Simulation summary

optB88-vdW run on orthorhombic terbium manganite (Pnma) finished: volume = 11 Å^3/atom [experiment: volume = 11.43 Å³/atom (diffraction)]
PBE0 run on orthorhombic Rb2AgVS4 (Fddd), r2SCAN+rVV10 optimized structure finished: computed band-gap energy = 3.1 eV
r²SCAN run on modified-fluorite ruthenium oxide finished: a = 4.850 Å [experiment: a = 4.859 Å (time-of-flight neutron powder diffraction)]
rev-vdW-DF2 run on MAX-phase V2GeC finished: G_iso = 104 GPa, orientation-averaged Young's modulus = 264 GPa, ν (polycrystalline) = 0.265, stiffness matrix element C11 = 295 GPa, stiffness matrix element C12 = 126 GPa, stiffness matrix element C13 = 139 GPa